Formula	Space group	System	experiment	Functional	Remark	Result
CrNiAs6P2	P-31c	-	-	GGA-PBE	-	mean atomic volume 16.8 Å³ per atom
AgCo	#166	-	-	LAK	-	DOS at the Fermi level 0.470 states/eV per atom; average Fermi velocity 5.968 10⁵ m/s; degree of spin polarisation around EF -46.40 %; largest single-site spin moment (m_max) 2.095 μB
AsMn2Sb	#187	-	-	RPBE	-	electronic DOS in a window of about ±0.2 eV centered on the Fermi energy 0.602 states/eV per atom; average Fermi velocity 4.149 10⁵ m/s; degree of spin polarisation around EF -1.84 %; largest single-site spin moment (m_max) 3.326 μB
NbS8VW2	#156	-	-	PBE+D3(BJ)	-	largest single-site spin moment (m_max) 0.781 μB
Al2GeZr	#25	-	-	GGA-PBE	-	E_f -0.27 eV atom⁻¹
Ge5SiSn2	#42	-	-	SevenNet-l3i5+D3(BJ) (machine-learned potential)	-	mean atomic volume 25.0 Å³ per atom
Pb2Se2SnTe	#107	-	-	GGA-PBEsol	without LO-TO splitting	top zone-centre optical mode 124 cm^-1
Ge8Si7Sn	#8	+2.4% biaxial (100) strain at constant perpendicular cell length	-	r²SCAN	-	calculated band-gap energy 0.37 eV
fcc palladium	-	biaxial ε∥ = -1%, (001) plane	unstrained Pd (Fm-3m): volume = 14.71 Å³/atom (diffraction)	PET-OMAD-S (machine-learned potential)	-	mean atomic volume 14.5 Å³ per atom
M-yttrium orthoniobate	-	-	band gap = 4.1 eV	HSE06@PBE	-	calculated minimum direct band gap 5.754 eV
Co3Fe4Pd	#229	+2.4% shear, axes [001] and [110]	-	DFT-LDA	-	magnetic moment 2.06 μB/atom
RbAu3S2	C2/m	-	-	GGA-PBE	-	E_f -0.34 eV atom⁻¹
Co3Pd	#12	without spin polarization	-	RPBE	-	electronic DOS in a window of about ±0.2 eV centered on the Fermi energy 2.426 states/eV per atom; average Fermi velocity 1.963 10⁵ m/s
MoTe8W3	-	two-dimensional crystal	-	HSEsol	-	calculated minimum direct band gap 1.644 eV
rutile hafnium dioxide	-	-	HfO2 (phase not stated): band gap = 6.0 eV	GGA-PBEsol	-	calculated band-gap energy 3.84 eV
Fe7MnPt8	#65	-	-	GGA-PBEsol	-	mean atomic volume 13.5 Å³ per atom
In3Al3AsSb5	Pmm2	+2% biaxial strain in the (001) plane	-	HSE06@PBE	-	calculated band-gap energy 0.88 eV
Ca3SeSi	#74	-	-	r²SCAN	-	mass density 2.441 g cm⁻³; average nearest-neighbour interatomic distance 2.849 Å; unit cell dimension a 7.419 Å; unit-cell parameter b 11.41 Å; cell length c 7.310 Å; avg. NN distance at the Se site (6 neighbors) 2.880 Å
CsSn2Cl5	I4/mcm	+2% biaxial strain in the (001) plane	unstrained CsSn2Cl5 (I4/mcm): a = 8.153, c = 14.882 Å (diffraction)	GGA-PBE	-	unit cell dimension a 8.393 Å; cell length c 15.35 Å; mass density 3.365 g cm⁻³; average nearest-neighbour interatomic distance 2.781 Å; distance from cesium to the closest atom in its first coordination shell 3.705 Å; maximum first-shell bond length around cesium 3.836 Å
BaCa2F6	P-3m1	-	-	GGA-PBEsol	-	mean atomic volume 15.2 Å³ per atom
RuCu	R-3m	-	-	GGA-PBE	-	electronic DOS in a window of about ±0.2 eV centered on the Fermi energy 1.122 states/eV per atom; average Fermi velocity 4.001 10⁵ m/s
BaF6Mn	#67	-	-	r²SCAN	-	magnetic moment 0.38 μB/atom
Cu2LaSi2	#139	-	-	GGA-PBE	without LO-TO splitting	top zone-centre optical mode 367 cm^-1
Ba2O6SnTi	#123	-	-	vdW-DF2	-	calculated minimum direct band gap 2.064 eV
ClPPbSr	-	two-dimensional crystal	-	PBE0@PBE	-	calculated band-gap energy 2.75 eV
anhydrous beryllium sulfate	#82	[110] axis strained uniaxially by -1%	-	HSE06+D3(BJ)	-	calculated band-gap energy 9.06 eV
GeSb2O6	R3	-	-	GGA-PBEsol	-	softest optical mode frequency at q = 0 (negative if unstable) 98.11 cm^-1
rock-salt strontium monotelluride	#225	-	smallest direct gap = 3.6 eV (optical spectroscopy)	GW (G₀W₀@PBE)	-	calculated band-gap energy 2.88 eV
Ge2Al2S5	P-3m1	-	-	DFT-LDA	-	softest optical mode frequency at q = 0 (negative if unstable) -48.59 cm^-1
Ta3Nb3Pb2	R32	+2.4% biaxial strain in the (0001) plane	-	GGA-PBEsol	-	electronic DOS in a window of about ±0.2 eV centered on the Fermi energy 0.953 states/eV per atom
Gd3Rh3Zn8	Immm	-	-	PBE+U	-	unit cell dimension a 4.229 Å; unit-cell parameter b 9.468 Å; cell length c 12.76 Å
BaSe3	P-421m	-	-	GGA-PBEsol	-	softest optical mode frequency at q = 0 (negative if unstable) 59.12 cm^-1